DFT results

r²SCAN+DMFT at 600 K with a fixed double counting, paramagnetic, from the conductivity under 0.5 eV gives Co2B (I4/mcm) an effective plasma frequency ω_p from the DMFT optical spectral weight below 0.5 eV of 5.01 eV. r²SCAN with independent particles and HSE06's gap, where absorption reaches 1 per μm predicts that tetragonal Ba2MgGe2O7 (P-42_1m) (gap: HSE06, wavelength: 193, thickness: 500) (remark: by direct transitions alone, 0.19 eV above the indirect gap) has a threshold energy hν for an absorption coefficient of 1 per micron of 5.71 eV. DFT-r2SCAN predicts that orthorhombic Mn3Ga2Al (Cmmm) has an incompressibility of 100 GPa. In the lab, K2PdP2 (Cmcm) shows a volume of 26.05 Å³/atom (diffraction). r²SCAN+rVV10 predicts that orthorhombic K2PdP2 (Cmcm) has a V/N of 26 Å³ per atom. DFT-r2SCAN predicts that cubic Cu3V4O12 (Im-3) has a ΔE_f of -2.0 eV/atom. r²SCAN+U gives monoclinic LiMnTiO4 (C2/c) a V/N of 11 Å³ per atom. DFT-r2SCAN predicts that Nb4ZnSi (P4/mcc) has a net spin moment of 0.0 Bohr magnetons per atom. G0W0 from r²SCAN gives KTa2Te4 (C2/m) a reduction in band dispersion at E_F by G₀W₀ corrections to r²SCAN of -4 %, a width of the occupied bands in r²SCAN-based single-shot GW of 5.73 eV and a quasiparticle renormalization factor Z at E_F from G₀W₀ on top of r²SCAN of 0.648. anisotropic Eliashberg theory in r²SCAN gives orthorhombic Sc4GaS2 (Cmcm) a T_c (anisotropic Eliashberg, r2SCAN, any SOC correction included) of 0.7 K. DFT-r2SCAN predicts that CsTaB2O6 (Pmn21) has a ΔE_f of -2.8 eV/atom. Boltzmann equation in PBEsol gives tetragonal ordered Mg0.875Cd0.0625Zn0.0625O (P4/mmm) (temperature: 300, grain: 20) an average lattice thermal conductivity at 300 K from the Boltzmann transport equation (PBEsol) of 14.52 W m-1 K-1, a smallest principal value of the PBEsol BTE lattice thermal conductivity tensor at 300 K of 14.46 W m-1 K-1, a PBEsol-BTE phonon thermal conductivity anisotropy factor (maximum/minimum) at T = 300 K of 1.01, an average fractional linewidth Γ/ω at T = 300 K from the phonon BTE with PBEsol force constants of 1.39 % and a PBEsol mean LTC in 20 nm grains at 300 K from Boltzmann transport theory of 4.99 W m-1 K-1. Ziman's formula (on r²SCAN's electron-phonon coupling, with PBEsol's spin-orbit correction) predicts that cubic Nb5W3 (Im-3m) (spin-orbit: if heavy) has a phonon-limited TCR at 300 K (r2SCAN, including any SOC correction) of 0.367 % per K. r²SCAN, for the best-conducting or the mean polarisation gives YMoC2 (Pnma) (remark: above a zero of ε1 at 1.06 eV that is too damped to count) a ħω_p of the lowest plasmon (most conductive polarisation or polarisation average) of 14.82 eV. r²SCAN+U gives Cu2ZnO4 (I41/a) a net spin moment of 0.0 Bohr magnetons per atom. r²SCAN+U predicts that clinopyroxene CaNiGe2O6 has a mass density of 4.79 g cm⁻³ and an E_hull (compound itself excluded from the hull) of 6 meV atom⁻¹. DFT-r2SCAN predicts that Ba2TiS4 (Pnma) has a net spin moment of 0.0 Bohr magnetons per atom. DFT-HSE06 gives monoclinic HgSnGeAsP (Pm) a calculated bandgap of 0.0 eV. DFT-r2SCAN predicts that Ca6HfS8 (Fm-3m) has a V/N of 24 Å³ per atom. r²SCAN+rVV10 gives rhombohedral PbSnSe2 (R-3m) an incompressibility of 55 GPa. DFT-r2SCAN predicts that orthorhombic LiTi3N4 (Cmmm) has a modulus of rigidity (G) of 193 GPa and a tensile modulus of 457 GPa. DFT-HSE06 predicts that In3Ga5O12 (Ia-3d) has a ΔE_f of -1.8 eV/atom. DFT-HSE06 gives orthorhombic YF3 (Pnma) a calculated direct band gap of 10.26 eV. DFT-r2SCAN predicts that AgZnGaSe3 (Cm) has a ΔE_f of -0.6 eV/atom. DFT-r2SCAN gives W2As3 (C2/m) a V/N of 17 Å³ per atom.